compound; symmetry; system; method; remark; result; observed
Ag2HgI4; I-42m; Cd substituting for Hg, 1 in 8; hybrid DFT (HSE06); -; "cell length a 6.609 angstrom; c-axis lattice parameter 12.81 angstrom; mean dopant-site bond length (CN = 4) 2.819 angstrom; ΔV_atom/V_atom 0.098 %"; -
Co2Pt6Ni4Al11Cd; Cm; -; DFT (r2SCAN); not the ground state; "cell length a 7.343 angstrom; b lattice parameter 12.71 angstrom; c-axis lattice parameter 7.346 angstrom"; -
hexagonal Mg₂Cu₃Ge; P6₃/mmc; Ni substituting for Cu, 1 in 18; DFT (r2SCAN); -; "cell length a 5.015 angstrom; c-axis lattice parameter 7.944 angstrom; mean dopant-site bond length (CN = 12) 2.673 angstrom; ΔV_atom/V_atom -0.396 %"; -
orthorhombic Si₂CN₄; Aea2; Mn substituting for Si, 12.5% Mn; hybrid DFT (HSE06); -; "cell length a 5.488 angstrom; b lattice parameter 13.92 angstrom; c-axis lattice parameter 4.867 angstrom; mean dopant-site bond length (CN = 4) 1.837 angstrom; ΔV_atom/V_atom 0.012 %"; -
monoclinic Ca₂GeS₄; P2₁; -; hybrid DFT (HSE06); -; "cell length a 6.559 angstrom; b lattice parameter 6.762 angstrom; c-axis lattice parameter 7.698 angstrom"; -
CsKNa2Te2; P21/m; -; hybrid DFT (HSE06); -; "cell length a 9.926 angstrom; b lattice parameter 5.192 angstrom; c-axis lattice parameter 9.949 angstrom; density 3.437 g/cm^3; avg. NN distance r_NN 3.330 angstrom; β (conventional cell) 116.9 degrees"; -
rhombohedral ScZnGaO₄; R3m; N substituting for O (next to 3 Sc and 1 Zn), 1 in 16; DFT (r2SCAN); -; "cell length a 3.282 angstrom; c-axis lattice parameter 25.71 angstrom; mean dopant-site bond length (CN = 4) 2.136 angstrom; ΔV_atom/V_atom 0.613 %"; -
trigonal Zr₆IrTe₂; P31m; -; DFT (r2SCAN); -; "cell length a 7.822 angstrom; c-axis lattice parameter 3.702 angstrom"; -
Pd5Cu7; C2/m; Pt substituting for Pd (next to 10 Cu and 2 Pd), 10% Pt; DFT (r2SCAN); -; "cell length a 11.11 angstrom; b lattice parameter 3.717 angstrom; c-axis lattice parameter 8.407 angstrom; mean dopant-site bond length (CN = 12) 2.632 angstrom; ΔV_atom/V_atom 0.196 %"; -
orthorhombic Fr₂ZnSe₂; Ibam; -; DFT (r2SCAN); -; "cell length a 7.610 angstrom; b lattice parameter 14.74 angstrom; c-axis lattice parameter 6.728 angstrom"; -
tetragonal CaAu₆Ge₂; P4/mmm; Ga substituting for Au (12-fold site), 1 in 24; DFT (r2SCAN); -; "cell length a 4.450 angstrom; c-axis lattice parameter 8.708 angstrom; mean dopant-site bond length (CN = 12) 2.949 angstrom; ΔV_atom/V_atom -0.182 %"; -
rhombohedral In₃GaP₄; R3m; Sb substituting for P (site 4 of 8), 1 in 24; DFT (r2SCAN); -; "cell length a 4.115 angstrom; c-axis lattice parameter 80.91 angstrom; mean dopant-site bond length (CN = 4) 2.737 angstrom; ΔV_atom/V_atom 1.390 %"; -
CsReF6; R-3; Br substituting for F, 1 in 18; DFT-PBEsol; -; "cell length a 8.195 angstrom; c-axis lattice parameter 8.284 angstrom; average distance from the impurity site to its closest neighbour 2.431 angstrom; ΔV_atom/V_atom 7.467 %"; -
MnCo2Sn; Fm-3m; Ge substituting for Co, 12.5% Ge; DFT-PBEsol; -; "cell length a 5.986 angstrom; mean dopant-site bond length (CN = 8) 2.642 angstrom; ΔV_atom/V_atom 4.436 %"; -
orthorhombic TlP₅; Pmc2₁; Se substituting for P (site 4 of 8), 1 in 20; DFT (r2SCAN); -; "cell length a 6.510 angstrom; b lattice parameter 7.106 angstrom; c-axis lattice parameter 12.64 angstrom; mean dopant-site bond length (CN = 2) 2.597 angstrom; ΔV_atom/V_atom 2.174 %"; -
Sc4C2SbP; P-6m2; Bi substituting for Sb, 1 in 4; DFT (r2SCAN); -; "cell length a 3.427 angstrom; c-axis lattice parameter 13.45 angstrom; mean dopant-site bond length (CN = 12) 3.309 angstrom; ΔV_atom/V_atom 0.699 %"; -
tetragonal AlHfNbO₆; P4₂nm; -; hybrid DFT (HSE06); -; "cell length a 4.657 angstrom; c-axis lattice parameter 9.113 angstrom"; -
hexagonal Hf₃Ti₂Ge₃; P6₃/mcm; -; DFT (r2SCAN); -; "cell length a 7.805 angstrom; c-axis lattice parameter 5.333 angstrom"; -
tetragonal Sc₉ZrIn₂; P4/mmm; -; DFT (r2SCAN); -; "cell length a 4.520 angstrom; c-axis lattice parameter 13.85 angstrom"; -
Ga2Al5N7; Imm2; O substituting for N (site 2 of 4), 14.3% O; DFT (r2SCAN); -; "cell length a 3.133 angstrom; b lattice parameter 21.88 angstrom; c-axis lattice parameter 4.407 angstrom; mean dopant-site bond length (CN = 4) 1.959 angstrom; ΔV_atom/V_atom 0.891 %"; -
LaPt4Zn2Al; R-3m; -; DFT (r2SCAN); -; "cell length a 4.294 angstrom; c-axis lattice parameter 26.27 angstrom"; -
α-Ta2C; P-3m1; Gd substituting for Ta, 1 in 18; DFT-PBEsol; -; "cell length a 3.116 angstrom; c-axis lattice parameter 4.953 angstrom; mean dopant-site bond length (CN = 3) 2.342 angstrom; ΔV_atom/V_atom 2.057 %"; -
tetragonal Ba₂ZrSnO₆; I4/mmm; F substituting for O, 1 in 18; DFT (r2SCAN); -; "cell length a 5.931 angstrom; c-axis lattice parameter 8.466 angstrom; mean dopant-site bond length (CN = 2) 2.284 angstrom; ΔV_atom/V_atom 2.998 %"; -
B5N4P; I-4m2; -; hybrid DFT (HSE06); -; "cell length a 2.676 angstrom; c-axis lattice parameter 19.05 angstrom; density 3.435 g/cm^3; avg. NN distance r_NN 1.621 angstrom; mean separation ⟨d⟩ between phosphorus and its 4 closest neighbors 1.843 angstrom"; -
hexagonal ScAgSn; P6₃mc; Cd substituting for Sn, 1 in 12; DFT (r2SCAN); -; "cell length a 4.583 angstrom; c-axis lattice parameter 7.086 angstrom; mean dopant-site bond length (CN = 10) 2.989 angstrom; ΔV_atom/V_atom -0.096 %"; -
tetragonal K₂SrTa₂O₇; I4/mmm; F substituting for O (site 1 of 3), 1 in 14; DFT (r2SCAN); -; "cell length a 3.979 angstrom; c-axis lattice parameter 21.93 angstrom; mean dopant-site bond length (CN = 2) 2.261 angstrom; ΔV_atom/V_atom 0.316 %"; -
rhombohedral In₂GaAs₃; R3; Si substituting for Ga (site 1 of 2), 1 in 4; DFT (r2SCAN); -; "cell length a 7.317 angstrom; c-axis lattice parameter 20.64 angstrom; mean dopant-site bond length (CN = 4) 2.423 angstrom; ΔV_atom/V_atom 0.375 %"; -
monoclinic TaPt₂Se₅Te; Cm; -; r2SCAN+D3(BJ); -; "cell length a 13.50 angstrom; b lattice parameter 3.638 angstrom; c-axis lattice parameter 8.536 angstrom"; -
orthorhombic MgHf₂In₃; Cmmm; Al substituting for Mg, 1 in 6; DFT (r2SCAN); -; "cell length a 4.207 angstrom; b lattice parameter 13.58 angstrom; c-axis lattice parameter 4.453 angstrom; mean dopant-site bond length (CN = 12) 3.089 angstrom; ΔV_atom/V_atom -0.520 %"; -
tetragonal Rh₂MoO₆; P4₂/mnm; -; DFT (r2SCAN); -; "cell length a 4.609 angstrom; c-axis lattice parameter 9.075 angstrom"; a = 4.606, c = 9.063 Å (diffraction)
Te2As2Se; -; sheet; DFT (r2SCAN); -; "cell length a 3.964 angstrom; thickness between the outermost atoms 6.590 angstrom"; -
orthorhombic Ba₂Pt₃PdGa₄; C222; -; DFT (r2SCAN); -; "cell length a 6.345 angstrom; b lattice parameter 6.365 angstrom; c-axis lattice parameter 10.41 angstrom"; -